First-principles data

LDA gives ZrTi3C4 in I4/mmm a computed energy band gap of 0.00 eV.
optB88-vdW predicts that ZrCr2Mn in F-43m (on the lattice of TiCr2Mn) has a computed energy band gap of 0.00 eV.
HSE gives TaW2MoAs4 in Amm2 a computed energy band gap of 0.00 eV.
LDA predicts that Sc2ZnC in P63/mmc has a computed energy band gap of 0.00 eV.
HISS gives Cu3Al5 in Amm2 a computed energy band gap of 0.00 eV.
HSE predicts that Ba2SrRuO6 in R-3 (remark: not the ground state; doubtful) has a computed energy band gap of 1.21 eV.
HSE06@PBE predicts that MgCdSSe in P3m1 (at 1.5 GPa) has a computed energy band gap of 2.75 eV.
HSE12s predicts that Sc3Rh3Fe2CoCd3 in Imm2 (remark: doubtful: it relaxed to a cell whose proportions differ from the given one's by over 8%) has a computed energy band gap of 0.00 eV.
HSE predicts that Ti2WAl5 in Pmm2 has a computed energy band gap of 0.00 eV.
In experiments on unstrained MgTe (F-43m), the band gap is 3.67 eV (2 K). DSH gives magnesium telluride (MgTe) in R-3m (+1% strain applied along the [11-20] axis) a computed energy band gap of 3.35 eV.
HSE predicts that Pb3SnSe4 in Cmmm has a computed energy band gap of 0.32 eV.
As measured, SiSe2 (phase not stated) at ambient pressure has a band gap of 2.4 eV. GW (G0W0 from HSE06) gives silicon(IV) selenide (SiSe2) in Ibam (at a pressure of 2 GPa) a computed energy band gap of 3.05 eV.
LDA (VWN) gives ordered Rb0.5Cs0.5YSe2 in P-6m2 a computed energy band gap of 1.78 eV.
r²SCAN predicts that NbWSiC3 in P3m1 ((10-10) biaxial strain, ε = -1.6%) has a computed energy band gap of 0.00 eV.
AK13 gives CaTlSeCl in R3m (using the CaTlSeBr cell parameters) a computed energy band gap of 3.94 eV.
HSE predicts that ordered BeSiP0.5Sb1.5 in C2 (using the Be2Si2PAs3 cell parameters) has a computed energy band gap of 0.66 eV.
GGA-PBEsol predicts that ordered Mg0.5Hg0.5O in R-3m (+1.2% strain applied along the [0001] axis) (remark: doubtful: two programs disagree under PBEsol) has a computed energy band gap of 1.85 eV.
Measurements on unstrained K2CdSnS4 (monoclinic) find a band gap of 2.2 eV. SCAN0 gives K2CdSnS4 in I-42m ((110) biaxial strain, ε = +1.5%) a computed energy band gap of 4.10 eV.
HSE06+D3(BJ) gives LiHgBr3 in C2/m (-1% biaxial strain in the (001) plane) a computed energy band gap of 3.01 eV.
HSE gives ordered ZnS0.25Te0.75 in Amm2 a computed energy band gap of 1.48 eV.
MS2 predicts that K3Ag3Sb2 in R-3m has a computed energy band gap of 1.23 eV.
BLYP gives SnGe in Pmna a computed energy band gap of 0.00 eV.
r²SCAN gives LaRuC2 in Amm2 (using the LaCoC2 cell parameters) a computed energy band gap of 0.00 eV.
HSE gives LiHgBiF6 in P3 (+0.5% strain applied along the [0001] axis) a computed energy band gap of 4.72 eV.